DFT results

[SevenNet-l3i5 (machine-learned potential)] orthorhombic NO2Zr6 [Pnnm], neutral N vacancy, 36-atom cell, chemical potentials of the pure elements: formation energy = 3.25 eV
[GAM] orthorhombic In3Pt5 [Pbam]: volume = 17.6 Å³/atom
[AM05] trigonal CsFeH6MgRb [P3m1] (remark: doubtful): hole mass (harmonic mean over directions) = 8.088 m_e
[DFT (PBEsol)] hexagonal GeNbPt [P-6m2], neutral Pt antisite on the Ge site, 36-atom cell, chemical potentials of the pure elements: formation energy = -0.73 eV
[TASK] tetragonal Fr2I4Sn(001) surface [I4/mmm], thickness t = 9.6 Å: calculated smallest direct gap = 1.634 eV
[HSE06+D3(BJ)] HfVS2Se2 [Cm] (remark: doubtful: it includes the strain energy of another functional's geometry): formation energy = -1.28 eV/atom
[r2SCAN meta-GGA] Mg3ZrCu4 [R-3m], Ti substituting for Zr, 1 in 4: density of states within about 0.4 eV of the Fermi level = 0.427 states/eV per atom
[DFT-LDA] MgZnGa [C2/m], neutral Ga vacancy, 24-atom cell, from the pure elements (remark: doubtful: it includes the strain energy of another functional's geometry): formation energy = 0.85 eV
[DFT (PBEsol)] SrScSb [P4/nmm], (100) surface, 6.8 Å film: work function = 3.25 eV
[r2SCAN+SOC] tetragonal GaMgPd2Sr(100) surface [I-4m2], thickness t = 8.4 Å: work function = 3.55 eV
[MACE-MPA-0 (machine-learned potential)] tetragonal Ir2PdZr [P4/mmm], neutral Ir antisite on the Zr site, 32-atom cell, chemical potentials of the pure elements: formation energy = 3.91 eV
[r2SCAN+D3(BJ)] rhombohedral Ba2LaO6Ru [R-3], Br replacing O, on 1 of 18 sublattice sites (remark: not the ground state; doubtful: it includes the strain energy of another functional's geometry): substitution energy = 2.39 eV
[r2SCAN meta-GGA] triclinic MoN2Na4O2 [P-1], Cl replacing O (4-fold site), on 1 of 8 sublattice sites: net spin moment of the cell = 1 μB
[PET-OMat-S (machine-learned potential)] monoclinic As2Cs3Ga [C2/c]: volume = 47.2 Å³/atom; vs expt.: As2Cs3Ga (P21/c): volume 40.30 Å³/atom (diffraction)
[r2SCAN meta-GGA] tetragonal BMo4Si [P4/mcc]: density of states within about 0.4 eV of the Fermi level = 0.667 states/eV per atom
[v2-sregTM] tetragonal MoO6V2(100) surface [P4_2/mnm], thickness t = 9.3 Å (remark: doubtful): net magnetic moment = 0.11 μB/atom
[OFR2] hexagonal AgMg3Y3Zn2(10-10) surface [P-62m], thickness t = 19.4 Å: work function = 3.10 eV
[DFT (PBEsol)] triclinic BaPtS6 [P-1], neutral S vacancy (next to 1 Pt and 1 S), 24-atom cell, chemical potentials of the pure elements: formation energy = 1.56 eV
[r2SCAN meta-GGA] trigonal Al2As2InN(11-20) surface [P3m1], thickness t = 9.6 Å: ionization energy = 5.42 eV
[DFT-LDA] tetragonal CoTa2 [I4/mcm], Sn replacing Co, on 1 of 8 sublattice sites (remark: doubtful: it includes the strain energy of another functional's geometry): substitution energy = 1.91 eV
[PBEsol+DMFT] tetragonal CrPt6V [P4/mmm], Ag replacing Pt (next to 8 Pt and 4 V), on 1 of 24 sublattice sites: largest lasting moment of a d shell in the paramagnet = 3.779 μB, largest instantaneous moment of a d shell = 3.961 μB
[r2SCAN+D3(BJ)-ATM] tetragonal As4Si2Sn [P-42m], neutral As antisite on the Sn site, cell size N_atoms = 28: calculated gap between filled and empty levels = 0.000 eV
[BLYP] hexagonal AuIn2La3Mg3(10-10) surface [P-62m], thickness t = 6.6 Å (remark: doubtful: it includes the strain energy of another functional's geometry): surface energy = 0.82 J/m2
[TM] tetragonal As2CuLu [P4/nmm], Au replacing Cu, on 1 of 8 sublattice sites (remark: doubtful: it includes the strain energy of another functional's geometry): substitution energy = 0.60 eV
[r2SCAN+SOC] PbO2 [Pnma], Li substituting for Pb, 1 in 8: substitution energy = 4.11 eV
[r2SCAN meta-GGA] triclinic B15GeMg4 [P1], dopants close together (remark: doubtful): interaction energy of the pair (negative for attraction) = -0.943 eV
[N12] hexagonal Au2Nb [P6/mmm], Ga replacing Nb, on 1 of 9 sublattice sites: density of states within about 0.4 eV of the Fermi level = 0.484 states/eV per atom
[HSE06 hybrid DFT] monoclinic AsHgSbSn3(010) surface [P2_1/m], thickness t = 6.1 Å: work function = 3.95 eV
[rev-vdW-DF2] orthorhombic In2IrLa(010) surface [Cmcm], thickness t = 10.2 Å: density of states within about 0.2 eV of the Fermi level = 0.626 states/eV per atom
[HSE06 hybrid DFT] Cd2Hg2ZnS5 [Cm], neutral Cd vacancy (site 1 of 2), 50-atom cell (remark: doubtful: the run may have ended in a false, metastable or unconverged electronic or spin state): calculated widest gap near the Fermi level = 1.508 eV, calculated gap between filled and empty levels = 0.000 eV
[DFT (PBEsol)] triclinic As3Ru(001) surface [P-1], thickness t = 19.3 Å: surface energy = 1.32 J/m2
[r2SCAN meta-GGA] Na4Tl12TeBr15 [Imm2]: calculated widest gap near the Fermi level = 1.868 eV, calculated gap between filled and empty levels = 0.000 eV